Compound	Space group	Case	Method	Remark	Result	lab value
SnSeO4	Pnma	-	HSE06@PBE	-	calculated direct band gap 4.163 eV	-
tetragonal GeSb$_{2}$Te$_{4}$	I$\bar{4}$m2	-	WC	-	atomic volume 31.1 A^3/atom	-
orthorhombic BaSrTi$_{2}$O$_{6}$	Pmm2	-	PBEsol	-	calculated band gap E$_{g}$ 1.75 eV	Ba0.5Sr0.5TiO3 (alloy, Pm-3m): optical gap = 3.96 eV (film)
monoclinic W$_{3}$MoSi$_{8}$	C2/m	(010) biaxial strain, ε = +1.5%	PBE	-	density of states within about 0.4 eV of the Fermi energy 0.139 states/eV per atom	-
orthorhombic LiGaBr$_{4}$	Cmmm	-	PBE+D3(BJ)	-	calculated band gap E$_{g}$ 1.12 eV	-
rhombohedral RbKSn$_{2}$O$_{3}$	R$\bar{3}$m	(0001) biaxial strain, ε = -1%	PBE	-	atomic volume 23.5 A^3/atom	-
tetragonal HgMnTe$_{2}$	P$\bar{4}$m2	-	PET-OMat-S (machine-learned potential)	not the ground state	elastic constant C$_{44}$ 16.78 GPa	-
Si3C2Ge	I-4m2	-	PET-OMAD-S (machine-learned potential)	-	atomic volume 13.2 A^3/atom	-
rhombohedral SnSi$_{7}$C$_{8}$	R3m	-	GFN1-xTB (tight binding)	-	calculated direct band gap 2.598 eV	-
hexagonal ZnS	-	-	RPBE+D3	-	calculated direct band gap 2.219 eV	band gap = 3.91 eV (2H, 2 K, gap at Gamma)
orthorhombic PtSn$_{4}$	Ccce	under uniaxial strain of +1.5% in the [001] direction	PET-MAD-S 1.6 (machine-learned potential)	-	atomic volume 24.2 A^3/atom	unstrained PtSn4 (Ccce): volume = 23.39 Å³/atom (diffraction)
monoclinic MoO$_{2}$Br$_{2}$	Cc	[001], [010] shear strain component = +3%	HSE06@PBE	-	calculated band gap E$_{g}$ 2.31 eV	-
tetragonal SnCdSe$_{2}$	P4/mmm	under uniaxial strain of +2.4% in the [001] direction	MS2	doubtful	avg. Fermi velocity v$_{F}$ 6.745 10⁵ m/s	-
monoclinic KNaTiO$_{3}$	C2/c	+3% strain along the [010] axis, no transverse cell relaxation	PET-OMAD-S (machine-learned potential)	-	strain energy 3.579 meV per atom; longitudinal stress in uniaxial tension (+) or compression (−) 2.577 GPa	-
Zr4O7Se	Pmm2	-	r2SCAN	-	calculated direct band gap 1.519 eV	-
BiAlO3	P63/mmc	on the lattice of LuAlO3	r2SCAN+rVV10	-	effective mass of electrons 0.28 m_0	-